Simulation summary

* Fe3Ge (P63/mmc), (0001) surface plane, film thickness 8.1 Å: DFT (LDA) average nearest-neighbor distance 2.426 Å, extent of the slab's atomic coordinates along the surface normal 6.502 Å, min. internuclear distance 2.406 Å
* W2GeSi3 (P2/m), Zn substituting for Ge, 1 in 4: LAK (remark: doubtful: it includes the strain energy of another functional's geometry) ΔE_sub 0.2 eV
* TiMo (Cmmm), (100) surface plane, film thickness 4.7 Å: EAM (force field) γ_surf 2.0 J m-2
* YIn3N4 (Pm-3m), point defect O_N (next to 6 In), on 1 of 16 sublattice sites: DFT (r2SCAN) length of lattice vector a 4.750 Å, doped-site bond distance d_avg, averaged over the 6 nearest neighbours 2.421 Å, relative change in mean atomic volume 1.111 %
* ordered Mo0.5W0.5S2 (C2/m): PET-MAD-S 1.6+D3(BJ) (machine-learned potential) cell volume per atom 18 Å^3/atom
* AgBiI4 (Imma): DFT (r2SCAN) calculated band gap 1.3 eV; vs lab value: AgBiI4 (rudorffite, hexagonal setting, R-3m): band gap 1.72 eV (powder, UV-vis diffuse reflectance)
* RuRh2Al3 (P-3m1): MACE-MPA-0 (machine-learned potential) bulk modulus B 210 GPa
* BiTaN2S (P-6m2): DFT (r2SCAN) electronic density of states near the Fermi level (within about 0.4 eV) 0.124 states/eV per atom
* MgSiO3 (magnesium metasilicate) (C2/m), (100) surface plane, film thickness 15.6 Å: MACE-MPA-0 (machine-learned potential) γ_surf 0.9 J m-2
* NbSn2 (Fddd), (010) surface plane, film thickness 7.4 Å: DFT-PBEsol γ_surf 1.4 J m-2
* LaAc3 (Pm-3m): PET-OMat-S (machine-learned potential) cell volume per atom 43 Å^3/atom
* HfNi4As2, thin film exposing the (001) face, roughly 8 angstroms thick, using the ordered phase's crystallographic axes: r2SCAN+rVV10 vacuum work function 4.7 eV
* ordered InBr0.5I0.5 (Amm2), (110) surface plane, film thickness 9.8 Å: hybrid DFT (HSE06) calculated band gap 1.8 eV
* Sn2GeZnO4 (Pm), sheet, 1 layer: r2SCAN+rVV10 calculated band gap 2.7 eV
* ordered Mg0.5Zn0.5O (Pmc21), (010) surface plane, film thickness 11.2 Å: DFT-PBEsol calculated smallest valence-to-conduction band gap at the same k-point 1.714 eV; vs lab value: Mg0.5Zn0.5O (alloy, P63mc): band gap 4.5 eV (film)
* ordered WS1.5Te0.5 (Pmn21), freestanding sheet, 1L nanosheet: r2SCAN+D3(BJ) (remark: doubtful) CBM depth below vacuum 4.3 eV